evGW@r2SCAN run on BaCu2Se2 [Pnma], +3% biaxial strain in the (001) plane, other dimensions held finished: calculated direct band gap = 1.202 eV, median photon energy hν for optical transitions = 4.630 eV [lab value: unstrained BaCu2Se2 (Pnma): band gap = 1.63 eV (diffuse reflectance)]
DFT-HSE06 run on trigonal Ge1 S7 Se3 Sn4 [P3m1] finished: calculated direct band gap = 1.312 eV
HSE06+D3(BJ) run on monoclinic C5H8F4N2O [C2/c], -0.75% biaxial strain in the (001) plane finished: calculated direct band gap = 6.440 eV
DFT-HSE06 run on Sn3TiSSe7 [Cm] finished: calculated direct band gap = 1.030 eV
r2SCAN+D3(BJ) run on triclinic C17H22B10 [P-1], at 0.5 GPa finished: calculated direct band gap = 2.174 eV
HLE17 run on C16Co3CrNO14 [P21/m] finished: calculated direct band gap = 1.455 eV
DFT-r2SCAN run on monoclinic As1 Na6 P1 S8 [Pm], +1% uniaxial strain along [001] finished: calculated direct band gap = 2.572 eV
r2SCANh run on trigonal Li2 Lu1 Na1 P2 [P-3m1] finished: calculated direct band gap = 2.317 eV
DFT-HSE06 run on AuIn3As2S2 [P-4m2], on the lattice of AgIn3As2S2 finished: calculated direct band gap = 0.194 eV
DFT-r2SCAN run on Sr6Ca6SnSi5 [P-6], -0.75% biaxial strain in the (0001) plane (remark: doubtful: the gap is so narrow that the bands may be crossed or inverted) finished: calculated direct band gap = 0.079 eV
MN12-SX run on orthorhombic Pb1 S1 Se3 Zn3 [Pmm2], +1.5% uniaxial strain along [010], other dimensions held finished: calculated direct band gap = 2.179 eV
DFT-HSE06 run on tetragonal Ba1 Cr1 O4 [I41/a], -1% uniaxial strain along [100] finished: calculated direct band gap = 3.960 eV [lab value: unstrained Ba1 Cr1 O4 (Pnma): band gap = 2.63 eV]
DFT-HSE06 run on PbBi2S4 [Cmcm] finished: calculated direct band gap = 1.669 eV, median photon energy hν for optical transitions = 3.634 eV
HSE06+D3 run on Br [Cmce], at 1 GPa finished: calculated direct band gap = 2.890 eV, hole conductivity effective mass (directional harmonic mean) = 0.611 mₑ
DFT-HSE06 run on Sr3Mg2Ag2Bi4 [P-3m1], -1.2% biaxial strain in the (0001) plane finished: calculated direct band gap = 0.167 eV
DFT-HSE06 run on orthorhombic Br2 Cl2 Cs2 F2 Sn1 [Fmmm] finished: calculated direct band gap = 4.214 eV
HSEsol run on monoclinic Ag2 Se2 Si1 Te2 Zn1 [C2], on the lattice of Ag2CdSiSe2Te2 finished: calculated direct band gap = 0.917 eV
DFT-HSE06 run on half-Heusler TiPtGe, +1.5% uniaxial strain along [110], other dimensions held finished: calculated direct band gap = 2.481 eV, hole conductivity effective mass (directional harmonic mean) = 0.599 mₑ, strain energy per atom = 3.405 meV per atom, applied uniaxial stress (σ > 0 for tension) = 4.141 GPa
OFR2 run on BaCaO2 [P4/mmm] finished: calculated direct band gap = 2.120 eV
DFT-HSE06 run on monoclinic Hf1 Pb1 Rb2 Se4 [P2/m], on the lattice of K2PbHfSe4 finished: calculated direct band gap = 1.274 eV
DFT-HSE06 run on orthorhombic Br2 Sn1 [Pnma] finished: calculated direct band gap = 3.173 eV [lab value: band gap = 3.4 eV (powder, 300 K, diffuse reflectance)]
PBE0-1/3 run on chalcopyrite MgGeAs2 finished: calculated direct band gap = 2.629 eV
DD-PBE0 run on tetragonal Ga2 Se2 Te1 [I41md], -0.5% biaxial strain in the (100) plane finished: calculated direct band gap = 2.618 eV
HSE06@PBE run on monoclinic Ge1 Si13 [Cm], at 0.5 GPa finished: calculated direct band gap = 1.298 eV